Relaxed structures from a DFT study of interstitial Pt in LiNbO3 (R3c)

They can include metastable forms and reference structures, such as a clean host or a free molecule. Learned potentials proposed many of the starting structures, and made any amorphous part.

A periodic cell (Li38Nb38O114Pt, charge +2), relaxed in r2SCAN:
191
Lattice="7.7065 10.3818 4.6279 12.8441 -1.4831 -4.6279 -5.1376 11.8649 -4.6279" pbc="T T T"
Li 7.713 10.373 -9.216
O 8.366 8.953 -7.65
O 8.565 11.687 -7.696
O 6.118 10.499 -7.634
Li 5.137 8.866 -6.906
Li 10.233 8.938 -6.926
Pt 7.715 13.256 -6.739
Nb 10.225 5.966 -6.28
Nb 10.315 14.868 -6.299
Nb 2.561 10.368 -6.22
Nb 7.638 10.426 -6.155
O 6.903 14.667 -5.472
O 12.128 3.022 -5.409
O 9.305 4.577 -5.354
O 6.818 5.731 -5.363
O 11.959 5.857 -5.441
O 4.434 7.432 -5.359
O 9.572 7.485 -5.359
O 6.687 8.947 -5.377
O 1.552 9.022 -5.364
O 11.832 9.038 -5.351
O -0.89 10.214 -5.364
O 9.354 10.221 -5.366
O 1.907 11.926 -5.355
O 12.164 11.939 -5.371
O 9.282 13.372 -5.426
O 4.191 13.46 -5.356
O 11.916 14.671 -5.351
O 9.471 16.316 -5.356
O 11.833 17.89 -5.369
O 4.231 10.165 -5.346
O 6.875 11.584 -4.878
Li 10.28 2.958 -4.684
Li 2.553 7.426 -4.627
Li 7.7 7.418 -4.636
Li 12.839 7.468 -4.615
Li 10.306 11.838 -4.605
Li 0.031 11.853 -4.624
Li 12.86 16.305 -4.609
Li 5.002 11.813 -4.545
Nb 12.838 4.518 -4.193
Li 7.739 16.282 -4.22
Nb 10.231 -0.094 -3.972
Nb 7.687 4.496 -3.98
Nb -2.507 13.353 -3.974
Nb -0.023 8.918 -3.913
Nb 5.169 8.869 -3.924
Nb 10.259 8.912 -3.921
Nb 7.656 13.286 -3.858
Nb 12.839 13.323 -3.908
Nb 2.566 13.357 -3.909
Nb 10.271 17.796 -3.92
Nb 15.401 17.826 -3.907
O 13.984 3.394 -3.165
O 11.049 1.465 -3.053
O 8.743 3.065 -3.086
O 3.28 5.982 -3.054
O 13.447 6.005 -3.051
O 0.994 7.561 -3.08
O 3.443 8.706 -3.074
O -1.71 8.755 -3.064
O -1.896 14.906 -3.063
O 13.522 14.878 -3.057
O 1.012 16.428 -3.052
O 11.258 16.411 -3.055
O 16.398 16.426 -3.05
O 8.595 -0.182 -3.04
O 5.822 1.531 -3.032
O 3.584 3.079 -3.028
O 11.276 4.238 -3.036
O 6.059 4.262 -3.032
O 8.412 5.97 -3.048
O 6.144 7.498 -3.042
O 11.235 7.557 -3.026
O 8.578 8.723 -3.043
O 13.724 8.718 -3.034
O 10.948 10.449 -3.049
O 16.096 10.431 -3.023
O 0.677 10.462 -3.041
O -1.592 12.001 -3.037
O 3.572 11.99 -3.041
O 8.706 12.004 -2.982
O 13.833 11.978 -3.029
O 0.895 13.175 -3.043
O 6.006 13.219 -2.966
O 11.155 13.162 -3.05
O 16.291 13.168 -3.019
O 3.257 14.891 -3.046
O 8.355 14.85 -3.011
O 6.15 16.429 -3.026
O 3.493 17.607 -3.045
O 8.614 17.589 -3.007
O 13.724 17.602 -3.049
O 10.955 19.316 -3.041
O 5.753 10.359 -2.938
Li 0.028 5.94 -2.475
Li 15.38 5.957 -2.362
Li 7.675 1.453 -2.316
Li 5.145 5.929 -2.31
Li 10.3 5.933 -2.342
Li 2.571 10.392 -2.323
Li 7.683 10.384 -2.321
Li 12.837 10.384 -2.296
Li 0.017 14.822 -2.292
Li 10.251 14.804 -2.306
Li 15.392 14.819 -2.346
Li 5.118 14.861 -2.27
Li 7.72 19.271 -2.292
Nb 10.157 2.982 -1.701
Li 12.835 4.495 -1.691
Nb 2.611 7.473 -1.655
Nb -0.003 2.926 -1.624
Nb 5.161 2.979 -1.617
Nb 7.729 7.417 -1.609
Nb 12.842 7.428 -1.621
Nb 17.988 7.362 -1.628
Nb 15.415 11.847 -1.589
Nb 0.005 11.862 -1.598
Nb 5.115 11.869 -1.563
Nb 10.288 11.857 -1.577
Nb 2.568 16.314 -1.589
Nb 12.808 16.295 -1.626
Nb 5.134 20.766 -1.599
Nb 7.699 16.302 -1.533
O 1.57 6.059 -0.881
O 1.88 0.064 -0.715
O 4.156 1.606 -0.716
O 1.668 2.799 -0.731
O 6.839 2.781 -0.742
O 4.467 4.506 -0.722
O 9.614 4.479 -0.732
O 6.74 6.043 -0.731
O 11.912 5.966 -0.744
O 4.251 7.237 -0.726
O 9.414 7.208 -0.741
O 14.514 7.209 -0.731
O 7.036 8.937 -0.716
O 12.147 8.944 -0.717
O 17.293 8.925 -0.724
O 1.882 8.959 -0.724
O 4.12 10.498 -0.703
O 9.289 10.494 -0.714
O 14.422 10.485 -0.721
O 19.562 10.476 -0.737
O 1.668 11.691 -0.711
O 6.804 11.675 -0.718
O 11.975 11.676 -0.724
O 17.096 11.676 -0.704
O 4.422 13.398 -0.689
O 9.608 13.398 -0.714
O 14.735 13.389 -0.715
O 6.711 14.935 -0.69
O 11.86 14.925 -0.73
O 1.562 14.956 -0.727
O 4.246 16.121 -0.723
O 9.389 16.13 -0.705
O 1.886 17.857 -0.742
O 7.003 17.851 -0.706
O 4.135 19.41 -0.731
O 1.664 20.586 -0.716
Li 2.545 4.489 -0.066
Li 7.72 4.445 0.042
Li 5.139 8.904 -0.004
Li 10.27 8.898 0.013
Li 15.373 8.87 0.006
Li 7.717 13.336 0.013
Li 12.848 13.324 0.005
Li 2.554 13.356 0.026
Li 5.116 17.795 -0.007
Nb 5.185 5.929 0.687
Nb 10.299 5.939 0.716
Nb 2.569 10.381 0.719
Nb 7.703 10.366 0.71
Nb 12.84 10.37 0.718
Nb 5.122 14.825 0.734
Nb 10.29 14.826 0.723
O 3.539 5.784 1.642
O 5.85 7.479 1.582
O 10.977 7.468 1.587
O 3.555 9.01 1.589
O 8.707 9.011 1.586
O 13.844 9.007 1.581
O 6.026 10.189 1.588
O 11.165 10.205 1.594
O 8.39 11.918 1.583
O 6.12 13.453 1.589
O 8.606 14.633 1.574
O 5.816 16.377 1.58
Li 7.739 7.4 2.333
Li 5.144 11.848 2.289
Li 10.276 11.868 2.283

A periodic cell (Li38Nb38O114Pt, charge +3, atomic moments summing to 0.9 μB), relaxed in r2SCAN with forces of up to 0.13 eV/Å left:
191
Lattice="7.7065 10.3818 4.6279 12.8441 -1.4831 -4.6279 -5.1376 11.8649 -4.6279" pbc="T T T"
Pt 7.723 10.351 -9.09
O 6.151 10.467 -7.781
O 8.574 11.657 -7.776
O 8.547 8.833 -7.592
Li 5.123 8.894 -6.956
Li 7.716 13.346 -6.97
Li 10.286 8.896 -6.523
Nb 10.291 5.933 -6.231
Nb 2.569 10.368 -6.231
Nb 7.719 10.368 -6.172
Nb 10.253 14.844 -6.227
O 12.163 3.048 -5.372
O 9.283 4.584 -5.354
O 6.813 5.748 -5.367
O 11.954 5.766 -5.357
O 4.456 7.481 -5.372
O 1.552 9.029 -5.353
O 6.718 9.01 -5.364
O 4.255 10.206 -5.382
O 1.892 11.923 -5.366
O 7.012 11.905 -5.376
O 12.157 11.921 -5.378
O 9.266 13.45 -5.392
O 4.133 13.47 -5.363
O 6.807 14.645 -5.37
O 11.944 14.643 -5.367
O 11.861 17.912 -5.361
O 9.611 7.469 -5.324
O 11.839 9.037 -5.325
O -0.987 10.21 -5.345
O 9.379 10.216 -5.309
O 9.587 16.368 -5.345
Li 0.034 11.82 -4.673
Li 10.28 3.007 -4.644
Li 2.576 7.415 -4.621
Li 7.711 7.403 -4.617
Li 12.849 7.422 -4.625
Li 5.127 11.866 -4.627
Li 10.28 11.88 -4.616
Li 7.708 16.31 -4.619
Li 12.829 16.303 -4.64
Nb 10.174 0.085 -4.001
Li -2.545 10.345 -3.976
Nb -2.433 13.388 -4.009
Nb 12.849 4.447 -3.916
Nb 7.719 4.454 -3.93
Nb 0.005 8.881 -3.925
Nb 5.118 8.894 -3.914
Nb 2.545 13.334 -3.928
Nb 7.711 13.356 -3.918
Nb 12.821 13.367 -3.935
Nb 15.41 17.686 -3.949
Nb 10.276 17.802 -3.913
Nb 10.281 8.885 -3.838
O 5.818 1.537 -3.054
O 3.55 3.088 -3.05
O 8.696 3.08 -3.062
O 13.851 3.073 -3.061
O 11.166 4.256 -3.054
O 6.12 7.536 -3.05
O 3.439 8.719 -3.056
O -1.721 8.798 -3.055
O 0.663 10.442 -3.063
O 5.807 10.438 -3.055
O 16.095 10.44 -3.054
O -1.662 11.902 -3.06
O 8.7 11.991 -3.055
O 13.831 11.984 -3.057
O 0.856 13.162 -3.07
O 6.03 13.165 -3.06
O 11.161 13.173 -3.056
O 3.239 14.894 -3.057
O 8.392 14.895 -3.052
O 13.524 14.896 -3.062
O 6.126 16.425 -3.059
O 11.282 16.44 -3.053
O 16.391 16.382 -3.05
O 3.463 17.63 -3.053
O 13.752 17.642 -3.054
O 8.595 -0.164 -3.041
O 10.963 1.523 -3.049
O 6.017 4.265 -3.045
O 3.246 6.001 -3.047
O 8.374 5.986 -3.049
O 13.533 5.984 -3.042
O 0.965 7.536 -3.032
O 11.271 7.513 -3.016
O 8.585 8.723 -3.025
O 13.736 8.713 -3.043
O 10.97 10.439 -3.019
O 3.542 11.992 -3.042
O 16.307 13.172 -3.046
O -1.865 14.855 -3.032
O 0.991 16.436 -3.045
O 8.604 17.617 -3.046
O 10.953 19.354 -3.047
Li 7.687 1.496 -2.288
Li -0.005 5.947 -2.305
Li 5.131 5.948 -2.313
Li 10.269 5.921 -2.333
Li 15.399 5.919 -2.319
Li 2.559 10.374 -2.313
Li 7.693 10.389 -2.316
Li 12.834 10.372 -2.315
Li 0.02 14.836 -2.284
Li 5.143 14.813 -2.314
Li 10.275 14.838 -2.315
Li 15.399 14.811 -2.293
Li 7.744 19.25 -2.322
Nb 0.02 3.032 -1.662
Nb 5.154 3.014 -1.653
Nb 17.903 7.421 -1.659
Nb 15.355 11.882 -1.659
Nb 10.283 2.932 -1.628
Nb 2.57 7.415 -1.597
Nb 7.681 7.414 -1.597
Nb 12.856 7.396 -1.592
Nb -0.011 11.861 -1.616
Nb 5.123 11.869 -1.619
Nb 10.268 11.876 -1.601
Nb 2.579 16.282 -1.637
Nb 7.711 16.317 -1.608
Nb 12.842 16.319 -1.608
O 4.136 1.567 -0.764
O 19.489 10.575 -0.821
O 1.901 17.878 -0.751
O 1.697 20.631 -0.783
O 1.849 -0.038 -0.733
O 1.67 2.756 -0.736
O 6.793 2.78 -0.741
O 4.433 4.489 -0.725
O 9.572 4.495 -0.748
O 6.688 6.04 -0.735
O 11.859 6.028 -0.742
O 1.569 6.057 -0.734
O 4.239 7.236 -0.721
O 9.372 7.22 -0.75
O 14.541 7.223 -0.735
O 12.168 8.946 -0.732
O 1.881 8.964 -0.738
O 7.002 8.954 -0.738
O 17.279 8.955 -0.743
O 4.134 10.512 -0.738
O 9.27 10.509 -0.75
O 14.418 10.501 -0.739
O 1.658 11.688 -0.733
O 6.81 11.685 -0.745
O 11.95 11.692 -0.737
O 17.069 11.701 -0.732
O 4.458 13.417 -0.742
O 9.588 13.423 -0.736
O 14.721 13.407 -0.747
O 1.576 14.957 -0.739
O 6.71 14.965 -0.742
O 11.852 14.957 -0.729
O 4.245 16.145 -0.749
O 9.385 16.149 -0.736
O 7.02 17.869 -0.745
O 4.173 19.462 -0.717
Li 10.258 8.897 -0.153
Li 7.669 4.44 -0.011
Li 2.546 4.476 0.002
Li 5.13 8.908 -0.021
Li 15.39 8.874 -0.001
Li 12.834 13.345 -0.014
Li 2.575 13.355 -0.013
Li 7.699 13.36 -0.032
Li 5.158 17.786 -0.032
Nb 10.239 5.837 0.637
Nb 5.133 5.933 0.713
Nb 2.546 10.399 0.691
Nb 7.677 10.412 0.681
Nb 12.869 10.388 0.681
Nb 10.288 14.844 0.692
Nb 5.136 14.851 0.695
O 10.999 7.438 1.515
O 8.679 8.995 1.522
O 6.139 13.492 1.55
O 3.452 5.733 1.585
O 5.812 7.47 1.594
O 3.556 9.015 1.574
O 13.833 9.026 1.588
O 6.021 10.212 1.569
O 11.153 10.226 1.553
O 8.391 11.922 1.572
O 8.594 14.675 1.568
O 5.823 16.401 1.57
Li 7.679 7.422 2.289
Li 5.15 11.887 2.261
Li 10.258 11.876 2.252
Nb 10.311 8.796 2.754

A periodic cell (Li38Nb38O114Pt, charge +5, atomic moments summing to 0.9 μB), relaxed in r2SCAN with forces of up to 0.14 eV/Å left:
191
Lattice="7.7065 10.3818 4.6279 12.8441 -1.4831 -4.6279 -5.1376 11.8649 -4.6279" pbc="T T T"
Pt 7.713 10.359 -9.061
O 8.447 8.983 -7.779
O 6.198 10.505 -7.785
O 8.552 11.644 -7.785
Li 7.72 13.356 -6.967
Li 5.124 8.891 -6.948
Li 10.311 8.91 -6.535
Nb 10.299 5.947 -6.222
Nb 2.575 10.361 -6.226
Nb 10.242 14.846 -6.216
Nb 7.71 10.386 -6.114
O 6.81 5.747 -5.365
O 4.456 7.489 -5.368
O 6.724 9 -5.361
O 4.26 10.206 -5.378
O 1.896 11.931 -5.362
O 6.997 11.922 -5.354
O 12.158 11.923 -5.368
O 4.13 13.476 -5.359
O 9.262 13.45 -5.379
O 6.811 14.649 -5.357
O 11.944 14.637 -5.356
O 12.153 3.009 -5.346
O 9.275 4.602 -5.349
O 11.951 5.759 -5.345
O 9.6 7.497 -5.344
O 1.542 9.043 -5.343
O 11.845 9.038 -5.321
O -1.023 10.227 -5.326
O 9.391 10.216 -5.321
O 9.595 16.375 -5.334
O 11.879 17.926 -5.349
Li 0.038 11.809 -4.687
Li 12.79 16.296 -4.652
Li 10.276 3.039 -4.648
Li 2.571 7.422 -4.611
Li 7.71 7.399 -4.609
Li 12.842 7.415 -4.615
Li 5.121 11.871 -4.598
Li 10.279 11.883 -4.602
Li 7.717 16.313 -4.604
Nb 10.131 0.141 -4.032
Li -2.553 10.345 -4.005
Nb -2.391 13.406 -4.015
Nb 15.377 17.587 -4.022
Nb 7.73 4.461 -3.925
Nb 12.849 4.453 -3.903
Nb -0.001 8.887 -3.914
Nb 5.112 8.895 -3.901
Nb 2.532 13.312 -3.935
Nb 7.713 13.371 -3.895
Nb 12.813 13.388 -3.932
Nb 10.275 17.804 -3.902
Nb 10.28 8.885 -3.833
O 8.699 3.08 -3.064
O 11.164 4.255 -3.052
O 0.657 10.454 -3.062
O 0.85 13.169 -3.068
O 13.534 14.902 -3.059
O 11.292 16.444 -3.054
O 3.471 17.62 -3.05
O 13.756 17.662 -3.059
O 8.6 -0.157 -3.031
O 5.811 1.539 -3.043
O 10.975 1.529 -3.046
O 3.552 3.093 -3.039
O 13.859 3.077 -3.048
O 6.018 4.272 -3.036
O 3.239 6.005 -3.033
O 8.378 5.99 -3.041
O 13.524 5.987 -3.032
O 0.954 7.546 -3.018
O 6.121 7.542 -3.043
O 11.269 7.517 -3.008
O 3.435 8.717 -3.047
O 8.588 8.727 -3.02
O 13.728 8.723 -3.036
O -1.741 8.811 -3.05
O 5.802 10.443 -3.049
O 10.957 10.444 -3.018
O 16.095 10.434 -3.047
O -1.671 11.904 -3.045
O 3.54 11.998 -3.035
O 8.7 11.998 -3.043
O 13.839 11.984 -3.049
O 6.03 13.167 -3.047
O 11.171 13.179 -3.039
O 16.311 13.174 -3.04
O -1.865 14.859 -3.011
O 3.245 14.891 -3.049
O 8.395 14.904 -3.031
O 0.99 16.446 -3.043
O 6.129 16.423 -3.042
O 16.39 16.409 -3.031
O 8.613 17.617 -3.026
O 10.953 19.365 -3.04
Li 7.676 1.506 -2.28
Li 10.27 5.923 -2.34
Li 15.357 5.897 -2.316
Li 0 5.954 -2.3
Li 5.134 5.965 -2.307
Li 2.557 10.369 -2.329
Li 7.695 10.391 -2.31
Li 12.811 10.379 -2.305
Li 5.161 14.8 -2.297
Li 10.276 14.847 -2.307
Li 15.406 14.81 -2.268
Li 0.02 14.851 -2.27
Li 7.763 19.242 -2.313
Nb 0.052 3.046 -1.667
Nb 5.165 3.043 -1.659
Nb 17.794 7.434 -1.745
Nb 15.323 11.884 -1.676
Nb 2.608 16.229 -1.668
Nb 10.295 2.915 -1.629
Nb 2.565 7.417 -1.584
Nb 7.684 7.418 -1.592
Nb 12.853 7.402 -1.581
Nb -0.034 11.87 -1.62
Nb 5.125 11.871 -1.609
Nb 10.265 11.879 -1.592
Nb 7.708 16.318 -1.586
Nb 12.846 16.333 -1.606
O 4.129 1.564 -0.761
O 17.118 11.697 -0.773
O 1.872 17.888 -0.787
O 1.772 -0.005 -0.709
O 1.674 2.766 -0.714
O 6.788 2.784 -0.732
O 4.433 4.495 -0.708
O 9.571 4.489 -0.748
O 11.862 6.03 -0.73
O 1.553 6.056 -0.73
O 6.682 6.052 -0.726
O 4.23 7.243 -0.702
O 9.371 7.221 -0.734
O 14.543 7.222 -0.73
O 12.169 8.948 -0.719
O 17.307 8.95 -0.71
O 1.87 8.969 -0.733
O 7.006 8.96 -0.736
O 19.623 10.418 -0.75
O 4.128 10.515 -0.733
O 9.269 10.512 -0.736
O 14.43 10.508 -0.717
O 1.658 11.707 -0.732
O 6.809 11.688 -0.734
O 11.952 11.685 -0.733
O 4.469 13.425 -0.727
O 9.593 13.425 -0.723
O 14.735 13.402 -0.736
O 1.575 14.964 -0.734
O 6.715 14.966 -0.707
O 11.855 14.969 -0.72
O 4.236 16.154 -0.721
O 9.381 16.153 -0.713
O 7.021 17.88 -0.736
O 4.14 19.475 -0.725
O 1.71 20.757 -0.728
Li 10.249 8.897 -0.228
Li 5.133 8.929 -0.08
Li 7.657 4.444 -0.028
Li 2.545 4.501 0.016
Li 15.377 8.866 0.019
Li 12.839 13.342 -0.017
Li 2.586 13.379 -0.018
Li 7.71 13.351 -0.032
Li 5.173 17.784 -0.031
Nb 10.236 5.8 0.616
Nb 5.133 5.941 0.727
Nb 7.675 10.414 0.685
Nb 12.862 10.394 0.695
Nb 2.495 10.452 0.651
Nb 5.146 14.841 0.722
Nb 10.311 14.849 0.689
O 11.013 7.422 1.529
O 8.661 8.992 1.547
O 3.456 5.737 1.6
O 5.826 7.485 1.625
O 3.514 9.016 1.575
O 13.832 9.032 1.598
O 6.007 10.213 1.565
O 11.142 10.233 1.581
O 8.39 11.92 1.577
O 6.131 13.474 1.615
O 8.606 14.656 1.601
O 5.817 16.406 1.586
Li 7.703 7.375 2.197
Li 5.136 11.877 2.233
Li 10.262 11.883 2.241
Nb 10.328 8.758 2.71

A periodic cell (Li38Nb38O114Pt, charge +6, atomic moments summing to 1.8 μB), relaxed in r2SCAN with forces of up to 0.11 eV/Å left:
191
Lattice="7.7065 10.3818 4.6279 12.8441 -1.4831 -4.6279 -5.1376 11.8649 -4.6279" pbc="T T T"
O 8.408 8.985 -7.719
O 6.167 10.541 -7.657
O 8.562 11.859 -7.662
Li 10.338 8.905 -6.966
Li 5.092 8.885 -6.899
Pt 7.711 13.348 -6.741
Nb 10.155 5.984 -6.334
Nb 7.748 10.162 -6.313
Nb 10.431 14.983 -6.333
Nb 2.576 10.366 -6.219
O 7.064 11.974 -5.46
O 9.206 13.465 -5.476
O 6.884 14.67 -5.476
O 12.119 2.996 -5.387
O 9.292 4.582 -5.365
O 6.824 5.746 -5.361
O 11.925 5.83 -5.398
O 9.562 7.494 -5.375
O 11.826 9.042 -5.359
O 4.27 10.166 -5.372
O 9.376 10.24 -5.364
O 1.932 11.941 -5.364
O 12.181 11.953 -5.368
O 4.212 13.464 -5.371
O 9.473 16.324 -5.359
O 11.834 17.856 -5.387
O 4.472 7.465 -5.342
O 1.585 9.03 -5.327
O 6.732 8.986 -5.33
O -0.884 10.218 -5.338
O 11.937 14.674 -5.323
Li 10.242 2.984 -4.76
Li 2.571 7.4 -4.617
Li 7.698 7.407 -4.566
Li 12.839 7.502 -4.63
Li 0.087 11.824 -4.628
Li 5.113 11.837 -4.644
Li 10.314 11.855 -4.635
Li 12.852 16.285 -4.569
Nb 12.755 4.564 -4.233
Li 7.747 16.351 -4.215
Nb 10.184 -0.205 -4.098
Nb -2.375 13.365 -4.064
Nb 7.691 4.525 -4.017
Nb 15.34 17.752 -4.022
Nb 0.007 8.914 -3.896
Nb 5.12 8.899 -3.887
Nb 10.295 8.91 -3.919
Nb 2.581 13.329 -3.919
Nb 12.849 13.309 -3.88
Nb 10.265 17.806 -3.919
Nb 7.702 13.342 -3.784
O 8.735 3.056 -3.101
O 5.827 10.46 -3.07
O 11.139 13.151 -3.065
O 16.378 16.436 -3.061
O 10.956 19.333 -3.056
O 8.647 -0.168 -3.025
O 5.842 1.541 -3.035
O 11.19 1.488 -3.04
O 13.734 3.015 -3.028
O 3.592 3.08 -3.036
O 11.234 4.212 -3.032
O 6.052 4.281 -3.043
O 13.473 5.859 -3.005
O 3.249 5.986 -3.04
O 8.408 5.968 -3.045
O 0.986 7.54 -3.027
O 6.144 7.544 -3.034
O 11.273 7.533 -3.05
O -1.69 8.73 -3.045
O 3.452 8.721 -3.015
O 8.603 8.7 -3.034
O 13.735 8.66 -3.034
O 10.96 10.436 -3.039
O 16.101 10.411 -3.011
O 0.68 10.463 -3.027
O -1.596 12.014 -3.021
O 3.572 11.985 -3.047
O 8.68 11.961 -3.032
O 13.838 11.966 -3.007
O 16.298 13.136 -3.027
O 0.909 13.164 -3.048
O 6.011 13.198 -3.035
O -1.922 14.894 -3.018
O 3.249 14.899 -3.039
O 8.405 14.888 -3.008
O 13.514 14.884 -3.043
O 0.977 16.426 -3.042
O 6.164 16.433 -3.026
O 11.28 16.435 -3.043
O 3.49 17.608 -3.034
O 8.622 17.608 -2.998
O 13.743 17.636 -3.043
Li -0.015 5.905 -2.552
Li 5.128 5.972 -2.362
Li 15.363 5.996 -2.371
Li 15.376 14.779 -2.361
Li 7.698 1.43 -2.328
Li 10.29 5.969 -2.33
Li 2.562 10.39 -2.299
Li 7.698 10.366 -2.292
Li 12.857 10.364 -2.291
Li 0.033 14.79 -2.273
Li 10.292 14.815 -2.301
Li 5.137 14.852 -2.291
Li 7.728 19.289 -2.292
Nb 5.233 3.016 -1.676
Nb 10.076 3.054 -1.695
Li 12.824 4.485 -1.686
Nb 0.022 2.924 -1.632
Nb 2.578 7.428 -1.612
Nb 7.749 7.446 -1.617
Nb 12.829 7.427 -1.605
Nb 5.123 11.85 -1.584
Nb 15.423 11.839 -1.584
Nb 0.016 11.874 -1.592
Nb 10.298 11.852 -1.577
Nb 2.597 16.264 -1.609
Nb 12.795 16.305 -1.616
Nb 5.154 20.78 -1.582
Nb 7.705 16.326 -1.514
O 1.877 0.081 -0.684
O 4.212 1.603 -0.719
O 1.693 2.792 -0.746
O 6.862 2.801 -0.75
O 4.458 4.488 -0.725
O 9.566 4.511 -0.706
O 1.583 6.007 -0.729
O 6.723 6.039 -0.729
O 11.891 5.96 -0.743
O 4.24 7.228 -0.73
O 9.408 7.215 -0.726
O 14.515 7.187 -0.745
O 1.872 8.931 -0.709
O 7.031 8.938 -0.718
O 12.156 8.923 -0.692
O 17.261 8.877 -0.727
O 4.126 10.489 -0.726
O 9.28 10.497 -0.73
O 14.424 10.479 -0.719
O 19.573 10.47 -0.734
O 1.672 11.682 -0.693
O 6.804 11.67 -0.732
O 11.968 11.661 -0.715
O 17.122 11.673 -0.684
O 4.452 13.397 -0.723
O 9.608 13.393 -0.725
O 14.746 13.384 -0.718
O 6.719 14.942 -0.699
O 11.862 14.942 -0.721
O 1.567 14.964 -0.71
O 4.243 16.126 -0.716
O 9.394 16.129 -0.702
O 1.883 17.861 -0.737
O 7.021 17.869 -0.691
O 4.146 19.418 -0.732
O 1.658 20.584 -0.737
Li 2.568 4.437 -0.083
Li 15.32 8.844 0
Li 5.13 8.905 -0.037
Li 10.263 8.914 0.027
Li 7.714 13.333 0.004
Li 12.845 13.319 -0.023
Li 2.581 13.35 0.024
Li 5.147 17.798 -0.034
Li 7.723 4.451 0.065
Nb 5.222 5.884 0.602
Nb 10.306 5.957 0.745
Nb 2.572 10.38 0.714
Nb 7.709 10.367 0.71
Nb 12.853 10.375 0.732
Nb 5.132 14.805 0.73
Nb 10.286 14.816 0.725
O 3.436 5.771 1.547
O 5.841 7.439 1.574
O 10.985 7.478 1.609
O 3.572 8.999 1.577
O 8.724 9.027 1.59
O 13.868 9.017 1.592
O 6.032 10.173 1.589
O 11.183 10.21 1.612
O 8.389 11.92 1.58
O 6.133 13.449 1.587
O 8.602 14.632 1.583
O 5.798 16.37 1.587
Li 5.17 11.839 2.203
Li 10.28 11.88 2.226
Li 7.772 7.403 2.272
Nb 5.144 8.756 2.924
Li 7.703 10.348 4.514
